First-principles data

N₄RuTi₂V (P6̄m2) was studied in DFT-HSE06, where its computed E_g equals 0.00 eV. Within rSCAN, RbBrCl2 (R-3m) (-2% biaxial strain in the (0001) plane) is found to have a hole effective mass (harmonic mean over directions) of 2.141 m_0. SmS2 (P21/c) was studied in MACE-MPA-0 (machine-learned potential), where its atomic volume equals 21.3 Å³ per atom. PbHg2MgTe4 (R3m) was studied in SOGGA (remark: doubtful: the gap is so narrow that the bands may be inverted), where its hole effective mass (harmonic mean over directions) equals 0.151 m_0. Within MACE-MPA-0 (machine-learned potential), CoMn₃Nb₂ (R3̄m) is found to have a formation energy from the elements of -0.20 eV per atom. As₂FeHf₄Zr₂ (Amm2) (uniaxially strained by -1% along [010]) was studied in HSE12, where its atomic volume equals 18.8 Å³ per atom. Within r2SCAN+rVV10, Al₃Co₂W₃ (P6̄2m) is found to have a formation energy from the elements of 0.10 eV per atom. Within HSE03, Co₃V₂ (Cmcm) is found to have an atomic volume of 11.1 Å³ per atom. Al₅Fe₄Ni (P4/mmm) was studied in MACE-MPA-0 (machine-learned potential), where its frequency of the lowest Γ-point optical mode (negative values denote imaginary frequencies) equals 104.3 cm⁻¹. Co₅MoRuTa (P4/mmm) was studied in DFT-r2SCAN, where its atomic volume equals 12.0 Å³ per atom. Within HSE06+BSE, ordered Al₀.₇₅In₀.₂₅N (Pm3̄m) is found to have a spectral reflectance at 589 nm of 17.02 % and an index of refraction at 589 nm of 2.405. Hf₂N₅NbZr₂ (R3̄m) was studied in PET-OMat-S (machine-learned potential), where its bulk modulus B equals 248 GPa. CMo₂NTi₂ (Imm2) (-3% (100) biaxial strain) was studied in DFT-r2SCAN, where its computed E_g equals 0.00 eV. Within DFT-HSE06, WO3 (Pbcn) (-2% biaxial strain in the (001) plane) is found to have an atomic volume of 13.6 Å³ per atom. In experiments on unstrained WO3 (P21/c), the volume is 13.22 Å³/atom (diffraction). Within LAK, tetragonal zircon BiO₄V (I4₁/amd) is found to have an atomic volume of 14.7 Å³ per atom. Experiment gives it a volume of 14.63 Å³/atom (diffraction). Within PET-OMat-S (machine-learned potential), GeMnN₂ (R3̄m) (remark: not the ground state) is found to have a formation energy from the elements of 0.03 eV per atom. Within DFT-PBEsol, As₃GeNb₂ (P4̄m2) is found to have a bulk modulus B of 148 GPa. ordered CaAl₁.₅Ga₂.₅ (C222) was studied in DFT-r2SCAN, where its formation energy from the elements equals -0.41 eV per atom. Within DFT-HSE06, PuPt2 (Fd-3m) is found to have a computed E_g of 0.00 eV. Experiment gives it a band gap of 0 eV (MgCu2 type, metallic, no gap). ClGeH₃ (Cmc2₁) (under 3 GPa) was studied in HSE06+D3 (remark: doubtful), where its hole effective mass (harmonic mean over directions) equals 1.036 m_0. CFN (I4mm) (under 4 GPa) was studied in HSE06+D3, where its atomic volume equals 13.2 Å³ per atom. Within TM, CoCuIn₂Ni₂ (P3m1) (biaxially strained by +3% in the (0001) plane, cell otherwise fixed) is found to have a mean density of states in a window of roughly ±0.2 eV centred on E_F of 0.553 states/eV per atom, a spin polarization ratio near the Fermi energy of -16.21 % and a maximum local spin moment of 1.268 μ_B. MnGeI4 (C2/m) was studied in r2SCAN+rVV10, where its average nearest-neighbor distance at the 3-coordinate I site equals 2.948 Å. Within rev-vdW-DF2, C₂F₆Se (P2₁/m) (under 3 GPa) is found to have a computed E_g of 2.72 eV. Within DFT-HSE06, Co₃NiPd₂Pt₂ (I4̄m2) (-0.75% (100) biaxial strain) is found to have a computed E_g of 0.00 eV. O₆Pb₂SnTi (Fm3̄m) (+0.75% (001) biaxial strain) was studied in DFT-r2SCAN, where its CBM effective mass equals 0.30 m_0. HfIrSn (P6̄2m) was studied in DFT-PBEsol, where its formation energy from the elements equals -0.72 eV per atom. Ca₂HgI₂O₂ (C2/m) was studied in DFT (LDA), where its atomic volume equals 22.2 Å³ per atom. Within rev-vdW-DF2, S₃Sn₂Te₃Zr (P3m1) (uniaxially strained by +1.6% along [112̄0]) is found to have an atomic volume of 27.2 Å³ per atom. Within DFT-HSE06, NaO₅PTi (C2/c) is found to have a computed E_g of 4.59 eV. Cd₂O₈Zr₃ (C2/m) was studied in DFT-PBEsol, where its CBM effective mass equals 0.47 m_0. Ag₂AlTi (P4/mmm) was studied in DFT-HSE06, where its C13 equals 95.45 GPa, its C33 equals 111.3 GPa, its C44 equals 72.21 GPa, its maximum local spin moment equals 1.128 μ_B, its Hill-averaged Poisson ratio equals 0.322 and its longitudinal wave speed c_L in a polycrystal equals 4.735 km s⁻¹.